DFT results

formula; symmetry; case; method; G [GPa]; Young's modulus [GPa]; experiment
CeNi₄Zn; P6̄m2; -; r²SCAN; 61.8; 162; -
Cs₂AgCuO₄; Amm2; -; r2SCAN+rVV10; 12; 33; -
Ti₂ClF₅; C2/m; -; r2SCAN+rVV10; 20; 49; -
ferric oxyhydroxide; Pca2₁; -; r2SCAN+U; 89; 224; -
Ti₂CO; P4/mmm; treated as non-magnetic; GGA-PBE; 160; 394; -
GaZrTe; P4/nmm; -; r²SCAN; 57; 140; -
KZrVF7; Pnna; -; r2SCAN+U; 26.5; 65; -
ZrIrSi; Pnma; -; r²SCAN; 119.8; 303; -
CsTl₄I₅; I4/m; -; r2SCAN+rVV10; 6; 15; -
cubic Laves phase GdMg₂; -; -; r²SCAN; 22.9; 58; -
L10 NiPt; P4/mmm; -; r²SCAN; 100; 263; -
ZrReB; Pmma; -; r²SCAN; 112.5; 291; -
Ti₃Mo₂C₅; R3̄m; -; GGA-PBE; 204; 495; -
K₃VSe₄; Pnma; -; r2SCAN+rVV10; 9; 24; -
GdCu3Fe4O12; Im-3; -; r2SCAN+U; 102; 263; -
Li4PdCdGe2; P-4m2; -; r²SCAN; 35; 87; -
YbBeGe; P4/nmm; -; r²SCAN; 49; 120; -
tantalum disilicide; I4/mmm; -; r²SCAN; 154; 364; "TaSi2 (P6222): Young's modulus 357 GPa; TaSi2 (P6422): shear modulus 151 GPa (295 K, resonant ultrasound spectroscopy)"
ordered Cs₀.₅Li₀.₅Co₂As₂; P4/mmm; -; r²SCAN; 27.4; 71.8; -
Nb₂Ni₂In; P4/mbm; -; r²SCAN; 57; 155; -
GdPd₂Ga; Pnma; -; r²SCAN; 34; 93; -
He₂NiO₂; R3̄m; -; r2SCAN+rVV10; 20; 48; -
Li2PdF6; C2/m; -; r2SCAN+rVV10; 20.5; 50.8; -
EuPt2H6; P4/mmm; -; r²SCAN; 40; 107; -
Y2AlSi2; Immm; -; GGA-PBE; 58; 143; -
CrAsO3; P6322; -; r2SCAN+rVV10; 31; 77; -
WNBr₃; Cmc2₁; -; r2SCAN+rVV10; 7; 17; -
PdVS2; P63/mmc; -; r²SCAN; 56; 146; -
HfNi₄Pt; F4̄3m; -; r²SCAN; 108; 280; -
MnAlC2; P63/mmc; -; r²SCAN; 163; 391; -
Cs2KAgF6; Fm-3m; -; r²SCAN; 18; 46; -
RhPd2PtZn4; I4/mmm; -; r²SCAN; 65; 175; -